First-principles data

compound; space group; functional; mean atomic volume [Å³ per atom]; experiment
KRb3Cd2Cl4Br4; Amm2; HSE06; 33.7; -
layered perovskite Sr2RuO4; I4/mmm; PBEsol; 13.3; volume = 13.75 Å³/atom (diffraction)
TiAlBr2Cl4; P-1, no. 2; MACE-MPA-0 (machine-learned potential); 24.4; -
SnSiGe2Se8; C2; PBEsol; 27.6; -